Computed values

orthorhombic magnesium silicon nitride in #33
functional: Boltzmann equation in the hybrid HSE06
κ_C/(κ_P + κ_C) at 300 K (phonon BTE, HSE06): 0.54 %
highest-to-lowest directional ratio of lattice thermal conductivity κ_l at 300 K obtained by solving the BTE with HSE06: 1.14
phonon thermal conductivity κ_ph in the direction where it is lowest, from the Boltzmann equation with HSE06 at 300 K: 53.64 W/m-K
avg. phonon linewidth/frequency (300 K, BTE, HSE06): 0.42 %
average lattice thermal conductivity at 300 K (HSE06): 58.5 W/m-K
observed: thermal conductivity 23 W/(m K) (polycrystal, 300 K)

pyrophanite (MnTiO3) in R-3
functional: Boltzmann equation in the hybrid HSE06
κ_C/(κ_P + κ_C) at 300 K (phonon BTE, HSE06): 7.60 %
mode-averaged phonon linewidth normalized by frequency at 300 K with the HSE06 hybrid functional: 2.9 %

cesium mercury selenide Cs2HgSe2 in #139
functional: Boltzmann equation in the hybrid HSE06
κ_C/(κ_P + κ_C) at 300 K (phonon BTE, HSE06): 9.63 %
highest-to-lowest directional ratio of lattice thermal conductivity κ_l at 300 K obtained by solving the BTE with HSE06: 1.10
phonon thermal conductivity κ_ph in the direction where it is lowest, from the Boltzmann equation with HSE06 at 300 K: 0.61 W/m-K
avg. phonon linewidth/frequency (300 K, BTE, HSE06): 6.45 %
average lattice thermal conductivity at 300 K (HSE06): 0.652 W/m-K

ZnTeO4 in P2/c
functional: Boltzmann equation in the hybrid HSE06
κ_C/(κ_P + κ_C) at 300 K (phonon BTE, HSE06): 6.40 %
highest-to-lowest directional ratio of lattice thermal conductivity κ_l at 300 K obtained by solving the BTE with HSE06: 1.60
phonon thermal conductivity κ_ph in the direction where it is lowest, from the Boltzmann equation with HSE06 at 300 K: 3.77 W/m-K
avg. phonon linewidth/frequency (300 K, BTE, HSE06): 1.95 %
average κ_L at 300 K (HSE06, BTE): 4.58 W/m-K
κ_l,avg (HSE06, T = 300 K, grain size 20 nm): 2.52 W/m-K

scandium indium oxide ScInO3 in #148
functional: Boltzmann equation in the hybrid HSE06
κ_C/(κ_P + κ_C) at 300 K (phonon BTE, HSE06): 3.19 %
highest-to-lowest directional ratio of lattice thermal conductivity κ_l at 300 K obtained by solving the BTE with HSE06: 1.03
smallest principal value of the lattice thermal conductivity tensor at 300 K (HSE06): 10.7 W/m-K
avg. phonon linewidth/frequency (300 K, BTE, HSE06): 1.80 %
average κ_L at 300 K (HSE06, BTE): 10.96 W/m-K

In2GeS in #122
functional: Boltzmann equation in the hybrid HSE06
κ_C/(κ_P + κ_C) at 300 K (phonon BTE, HSE06): 1.89 %
highest-to-lowest directional ratio of lattice thermal conductivity κ_l at 300 K obtained by solving the BTE with HSE06: 1.06
phonon thermal conductivity κ_ph in the direction where it is lowest, from the Boltzmann equation with HSE06 at 300 K: 7.13 W/m-K
avg. phonon linewidth/frequency (300 K, BTE, HSE06): 1.19 %
average κ_L at 300 K (HSE06, BTE): 7.41 W/m-K
κ_l,avg (HSE06, T = 300 K, grain size 20 nm): 1.87 W/m-K

Rb2Cu2SnTe4 in Fmm2
functional: Boltzmann equation in the hybrid HSE06
κ_C/(κ_P + κ_C) at 300 K (phonon BTE, HSE06): 19.98 %
highest-to-lowest directional ratio of lattice thermal conductivity κ_l at 300 K obtained by solving the BTE with HSE06: 3.05
phonon thermal conductivity κ_ph in the direction where it is lowest, from the Boltzmann equation with HSE06 at 300 K: 0.29 W/m-K
mode-averaged phonon linewidth normalized by frequency at 300 K with the HSE06 hybrid functional: 7.9 %
average lattice thermal conductivity at 300 K (HSE06): 0.605 W/m-K

Cr3BO6 in #62
functional: Boltzmann equation in the hybrid HSE06
κ_C/(κ_P + κ_C) at 300 K (phonon BTE, HSE06): 1.79 %
avg. phonon linewidth/frequency (300 K, BTE, HSE06): 0.56 %